First-principles data

* perite (BiPbO2Cl), structure relaxed at the r²SCAN level: DD-RSH-CAM with spin-orbit coupling calculated Eg^dir 3.51 eV [experimental value: optical gap 2.45 eV (at an unstated temperature, by diffuse reflectance, on a powder)]